r²SCAN-L run on α-Al4SiC4, -1% (0001) biaxial strain finished: cell volume per atom = 11.0 Å³/atom [observed: unstrained Al4SiC4 (P63mc): volume 11.20 Å³/atom (298 K, diffraction)]
MACE-MPA-0 (machine-learned potential) run on PbSrSc4O8 in P-31m finished: cell volume per atom = 17.0 Å³/atom